| Compound | Space group | System | Method | Remark | Result | experimental value |
|---|---|---|---|---|---|---|
| Rb3Au4 | R-3m | - | r2SCAN+rVV10 | - | formation enthalpy -0.18 eV per atom | - |
| SiCH2Cl2 | Cc | - | r2SCAN+rVV10 | - | formation enthalpy -0.80 eV per atom | - |
| NaGaTi2O2 | P-6m2 | - | r2SCAN | - | formation enthalpy -1.93 eV per atom | - |
| KNiAs | P4/nmm | - | r2SCAN+rVV10 | - | formation enthalpy -0.38 eV per atom | - |
| Cs2Tl2V2O7 | P-3m1 | - | r2SCAN | - | formation enthalpy -2.20 eV per atom | - |
| Ba2HgO2I2 | C2/m | - | r2SCAN+rVV10 | - | formation enthalpy -2.05 eV per atom | - |
| rock-salt lithium bromide | - | - | r2SCAN | - | modulus of rigidity (G) 19 GPa; Young's modulus E 45 GPa | shear modulus = 15.02 GPa (NaCl structure, polycrystal, 298 K, Voigt-Reuss-Hill average of single-crystal constants, from single-crystal elastic constants), Young's modulus = 37.67 GPa (NaCl structure, polycrystal, 298 K, Voigt-Reuss-Hill average of single-crystal constants, from single-crystal elastic constants) |
| HgHCO3 | P21/c | - | HSE06+D3 | - | formation enthalpy -1.04 eV per atom | - |
| In6Te4Se5 | Cm | - | PBE | - | formation enthalpy -0.41 eV per atom | - |
| anatase-type tantalum oxynitride | - | - | HSE06 | - | calculated minimum direct energy gap 3.07 eV | TaON (C2/m): smallest direct gap = 2.59 eV (powder, optical) |
| ordered Ba2Cd0.5Zn0.5As2 | I222 | - | r2SCAN+rVV10 | - | atomic volume 31.3 Å^3/atom | - |
| RaAcTl2 | Amm2 | - | r2SCAN | - | ρ 8.78 g/cm^3; E_coh 2.69 eV per atom; density of states at the Fermi level 0.81 per eV per atom | - |
| GaSnBr3 | R-3 | - | optB86b-vdW | - | ρ 4.09 g/cm^3; energy relative to competing phases 37 meV atom⁻¹ | - |
| RhI3 | C2/m | - | r2SCAN+rVV10 | - | formation enthalpy -0.36 eV per atom | formation enthalpy = -40 kcal/mol (298 K) |
| ordered Hf0.5Zr0.5O2 | P21/c | - | HSE06 | - | calculated band gap E_g 5.37 eV | - |
| LuZrIr2 | Fm-3m | - | r2SCAN | - | atomic volume 18.3 Å^3/atom | - |
| K2SnSe3 | P21/c | - | r2SCAN+rVV10 | - | atomic volume 33.7 Å^3/atom | - |
| CeThO4 | R-3m | - | r2SCAN | - | formation enthalpy -3.95 eV per atom | - |
| Mg2Tl | I41/amd | - | r2SCAN | - | formation enthalpy -0.03 eV per atom | - |
| SrAlSi3 | I4mm | wavelength: 300, thickness: 10 | PBEsol, for the best-conducting or the mean polarisation | - | lowest plasmon energy for the electric field along the most conductive direction or averaged over directions 14.06 eV | - |
| K2PdH5 | P4/mmm | - | r2SCAN+rVV10 | - | ρ 2.45 g/cm^3; energy relative to competing phases 3 meV atom⁻¹; E_coh 2.56 eV per atom | - |
| LuCuS2 | P21/c | - | r2SCAN, of the electrons alone, at long wavelengths | - | n_max − n_min 0.106; index of refraction 2.929 | - |
| Rb2Te2 | Pbam | - | r2SCAN+rVV10 | - | calculated Kane energy at the minimum direct band gap 0.00 eV | - |
| SbOF3 | P42/mnm | - | HSE06 | - | calculated minimum direct energy gap 4.41 eV | - |
| V5P3 | P63/mcm | - | r2SCAN | the magnetic order is undecided | maximum local magnetic moment 0.74 μB; magnetic polarization J 0.01 T; modulus of the electron spin polarization P(E_F) 1 %; min(E_non-FM) − E_FM -2 meV per magnetic atom | - |
| SD-Li2PO2N | - | - | r2SCAN+rVV10 | - | d_h 0.4 pC/N; algebraically smallest principal piezoelectric strain constant under a polar-axis field -3.3 pC/N; largest shear component of the piezoelectric tensor d_ij 6.9 pC/N; max. thickness-shear k² 5.6 % | - |
| Ra3Ba3Sb2N2 | P-6m2 | - | r2SCAN+rVV10 | - | atomic volume 34.1 Å^3/atom | - |
| Th5Ge3 | P63/mcm | - | r2SCAN | - | formation enthalpy -0.65 eV per atom | - |
| Na3PO4 | I-42m | - | r2SCAN | - | formation enthalpy -2.32 eV per atom | Na3PO4 (tetragonal, P-421c): formation enthalpy = -1917 kJ/mol, or -2.484 eV/atom (298 K) |
| lithium orthoniobate (Li3NbO4) | C2 | - | r2SCAN | - | ρ 4.03 g/cm^3; energy relative to competing phases 6 meV atom⁻¹; E_coh 5.44 eV per atom | - |
| NaTh2N3 | Immm | - | r2SCAN+rVV10 | - | ρ 8.65 g/cm^3; energy relative to competing phases -52 meV atom⁻¹; E_coh 6.28 eV per atom | - |
| Cs2AgGaF6 | Fm-3m | - | r2SCAN+rVV10 | - | formation enthalpy -2.75 eV per atom | - |